- Ge7Si (space group P3m1), -0.75% uniaxial strain along [11-20]: PBEsol (remark: doubtful: the gap is so narrow that the bands may be crossed or inverted) calculated direct gap Eg,dir 0.040 eV
- monoclinic Na3Cu5O4 (space group Cm, monoclinic): HSEsol calculated Eg 2.24 eV
- monoclinic Hf2CN (space group C2/m, monoclinic), P-3m1 ordering: r²SCAN (remark: doubtful: it includes the strain energy of another functional's geometry) configurational energy (C2/m ordering taken as zero) 1.871 meV atom⁻¹
- Au2GaAlS4 (space group I-4), at 1.5 GPa: PBE cell parameter a 5.632 Å, cell length c 10.64 Å, ρ 6.091 g/cc, mean nearest-neighbour (NN) spacing 2.337 Å, shortest S–neighbor distance in the first coordination shell 2.274 Å, longest S bond length in the first coordination shell 2.507 Å
- hexagonal ZrWS4 (space group P-6m2, hexagonal): GFN1-xTB (tight binding) (remark: doubtful: it relaxed to a cell whose proportions differ from the given one's by over 8%) Hill shear modulus 24.33 GPa, aggregate Young's modulus Y (VRH) 64.08 GPa, C11 148.6 GPa, C12 57.84 GPa, C13 18.47 GPa
- hexagonal lanthanum(III) chloride, (0001) in-plane biaxial strain of -2.4%, no out-of-plane cell relaxation: PBEsol wavenumber of the lowest-lying optical phonon at the Brillouin zone centre (negative if imaginary) 87.51 1/cm, ε∞ (isotropic average) 4.068, directionally averaged long-wavelength refractive index 2.017, birefringence (ne − no) 0.084 [measured: unstrained LaCl3 (P63/m): refractive index = 1.9 (at 335 nm, at emission peak wavelength); unstrained LaCl3 (hexagonal, P63/m): electronic permittivity = 3.71 (single crystal, along c, IR reststrahlen reflection fit)]
- Al4Sb3P (space group P-43m), P-42m order: PBEsol configurational energy (P-43m ordering taken as zero) 0.000 meV atom⁻¹
- NiSi (space group Cmmm), on the lattice of TiSi: rSCAN magnetization M 0.00 μB/atom
- trigonal HfMoSe3Te (space group P3m1, trigonal): r2SCAN+rVV10 E_f -0.81 eV per atom
- trigonal AlWN2 (space group P-3m1, trigonal): vdW-DF-C09 density of states within about 0.2 eV of the Fermi energy 0.237 states/eV per atom, average vF 7.224 10⁵ m/s
- tetragonal Li2PbNP (space group P4/mmm, tetragonal): PET-OMat-S (machine-learned potential) E_f -0.01 eV per atom
- omega-phase zirconium: PBEsol ρ 6.815 g/cc, mean nearest-neighbour (NN) spacing 2.952 Å, cell parameter a 4.974 Å, cell length c 3.112 Å, average distance from the Zr site to its first coordination shell 3.175 Å [measured: density = 6.59 g/cm³ (ω), a = 5.036, c = 3.109 Å (ω (hexagonal), metastable after pressure release)]
- InGa3Al2N6 (space group Pm), -1% uniaxial strain along [010]: r²SCAN cell volume per atom 11.7 Å3/atom
- orthorhombic Al6P5As (space group C222, orthorhombic): r²SCAN CBM effective mass 0.32 m0
- monoclinic ordered Ga1.5Al0.5O3 (space group Cm, monoclinic), at 4 GPa: optB88-vdW mh* (harmonic average over directions) 3.970 m0
- tetragonal Zr2Ag (space group I4/mmm, tetragonal): EAM (force field) (remark: doubtful: it relaxed to a cell whose proportions differ from the given one's by over 8%) cell volume per atom 21.4 Å3/atom [measured: volume = 21.08 Å³/atom (diffraction)]
- NaYbS2 (space group R-3m), on the lattice of NaYbSe2: PBE CBM effective mass 0.65 m0
- trigonal Li2HfN2 (space group P-3m1, trigonal): PBEsol cell volume per atom 9.7 Å3/atom
- orthorhombic CoPt3Si8 (space group Cmmm, orthorhombic): MACE-MPA-0 (machine-learned potential) wavenumber of the lowest-lying optical phonon at the Brillouin zone centre (negative if imaginary) 43.80 1/cm
- rhombohedral CuCdC2O6 (space group R-3, rhombohedral): MACE-MPA-0 (machine-learned potential) cell volume per atom 10.8 Å3/atom
- CuFeH4 (space group Cmmm): PBE magnetization M 0.29 μB/atom
- monoclinic SiPSe3 (space group P2_1/c, monoclinic): PBEsol calculated Eg 1.25 eV
- trigonal AgCuBr2 (space group P3m1, trigonal), biaxial ε∥ = +1%, (0001) plane: PBE CBM effective mass 0.15 m0
- trigonal ordered Hg0.5Zn0.5S (space group P3m1, trigonal): LDA E_f -0.53 eV per atom
- NaV2S4 (space group P2/m), on the lattice of NaCr2S4: PBEsol magnetization M 0.43 μB/atom
- BiSbS3, two-dimensional crystal: HSE06@PBE calculated direct gap Eg,dir 2.248 eV
- TaWTe4, two-dimensional crystal: PBEsol cell parameter a 3.534 Å, cell parameter along the b axis 6.129 Å, mean nearest-neighbour (NN) spacing 2.727 Å, thickness excluding van der Waals radii 3.821 Å
- In3B5N8 (space group P3m1): PBEsol density of states within about 0.4 eV of the Fermi energy 0.253 states/eV per atom
- cubic InSrH3 (space group Pm-3m, cubic): PET-OMat-S (machine-learned potential) cell volume per atom 15.4 Å3/atom
- Co (space group Fd-3m): PBE magnetization M 1.74 μB/atom [measured: Co (hcp, P63/mmc): saturation moment per atom = 1.71 μB]
- cubic Cu2AgIn (space group F-43m, cubic): PBEsol density of states within about 0.2 eV of the Fermi energy 0.265 states/eV per atom, average vF 12.89 10⁵ m/s, C11 115.6 GPa, C12 122.8 GPa, C44 46.94 GPa
- orthorhombic TiGeO4 (space group Cmmm, orthorhombic), (100) in-plane biaxial strain of +2%, no out-of-plane cell relaxation: PW91 ΔE vs. the undeformed cell 13.43 meV atom⁻¹, mean biaxial stress (tension positive) 10.58 GPa